Calculated properties

HSE06 predicts that NiAs-type molybdenum mononitride has a density of states N(E) averaged over approximately EF ± 0.2 eV of 0.363 states/eV per atom and a Fermi velocity averaged over the Fermi surface of 8.944 10⁵ m/s.
r²SCAN+D3(BJ) predicts that Ti4Ta4TeSe3 [I4mm] (remark: doubtful) has a bulk modulus of 71 GPa.
PET-OMat-S (machine-learned potential) gives MgZn5Se6 [P-62m] a lowest ω_opt(Γ) (< 0 if imaginary) of -138.3 cm-1.
PBEsol gives Sc3Ir2Hg3 [P-62m] a lowest ω_opt(Γ) (< 0 if imaginary) of 53.59 cm-1.
PBEsol+DMFT predicts that Sr3Nb2TiO9 [P-3m1] has a long-time d-shell moment in the paramagnet (maximum over sites) of 0.193 μ_B, a largest instantaneous d-shell magnetic moment of 1.470 μ_B and a ratio of the quasiparticle effective mass to the band mass of 1.222.
r²SCAN+rVV10 predicts that C6H8Cl2N2Pd [P2/c] has a volume of 11.1 A^3/atom. Experiment gives it a volume of 11.60 Å³/atom (296 K, diffraction).
r2SCAN predicts that ZnAl3AsSe4 [P1] has a calculated min. direct gap of 2.908 eV.
DD-r²SCANH gives C6H6N2O5 [P21/c] a calculated Eg of 6.43 eV.
LDA gives strontium manganite (SrMnO3) [R-3c] (AFM stacking of FM (0001) layers) (remark: doubtful: it includes the strain energy of another functional's geometry) an energy relative to the FM-initialized state of -207.4 meV per Mn atom.
B3PW91 predicts that MgSnP2O8 [C2/m] ((010) biaxial strain, ε = -1%) has a calculated Eg of 5.19 eV.
r2SCAN predicts that MnFe8Pd2Ni [Pmm2] (+2.4% axial strain along [001] at fixed cross-section) has a density of states N(E) averaged over approximately EF ± 0.4 eV of 0.746 states/eV per atom, a spin polarization near the Fermi level of -59.46 % and a largest on-site spin moment of 3.252 μ_B.
PBEsol gives Ba5SnS6 [C2/m] ((100) biaxial strain, ε = +1.5%) a calculated Eg of 1.75 eV.
PET-MAD-S 1.6 (machine-learned potential) gives In2Al3AsBi4 [R3m] a lowest ω_opt(Γ) (< 0 if imaginary) of 24.82 cm-1.
r2SCAN predicts that HfZnMn [I4mm] (remark: doubtful: it relaxed to a cell whose proportions differ from the given one's by over 8%) has a calculated Eg of 0.00 eV.
DD-r²SCANH gives C8H4N2S2 [P21/c] a calculated min. direct gap of 5.089 eV.
PBEsol gives ZnN2O6 [Pa-3] (-2.4% uniaxial deformation along [110]) a reciprocal of the direction-averaged inverse hole effective mass of 3.449 m₀, a strain energy per atom of 1.089 meV atom⁻¹ and a uniaxial stress σ (positive in tension) of -0.961 GPa.